KFeO2 (space group I-42d) was studied in DFT-r2SCAN, where its largest atomic moment equals 3.50 μB, its magnetisation equals 0.00 T and its lead of parallel spins over the best other order equals -441 meV per magnetic atom. Experiment gives KFeO2 (Pbca) an ordered moment of 3.91 μB (for Fe, neutron powder diffraction).

Within r2SCAN+rVV10, BS3V (space group R-3, #148) is found to have a formation energy of -0.81 eV per atom.

Within DFT-HSE06, Bi3Na2O18Os3Sc2Ti (space group P3, #143) is found to have a largest atomic moment of 1.39 μB, a magnetisation of 0.00 T and a lead of parallel spins over the best other order of -45.7 meV per magnetic atom.

W3N5 (space group Pbca) was studied in DFT-r2SCAN, where its magnetic moment equals 0.00 μB per atom.

CoCsO2 (space group C2/c, #15) was studied in r2SCAN+U, where its volume equals 19.1 Å³ per atom.

Within r2SCAN+rVV10, the (211) surface of SrI2 (space group Pbca) is found to have an ionization energy of 6.37 eV.

Within DFT-r2SCAN, BaCo4N2 (space group C2/m) is found to have a volume of 13.8 Å³ per atom.

Within DFT-r2SCAN, Fe8Si4Tm (space group I4/mmm, #139) (remark: 4f moments left out) is found to have a largest atomic moment of 2.66 μB, a magnetisation of 1.34 T, a size of the spin polarisation at Fermi level of 41 % and a lead of parallel spins over the best other order of 7 meV per magnetic atom.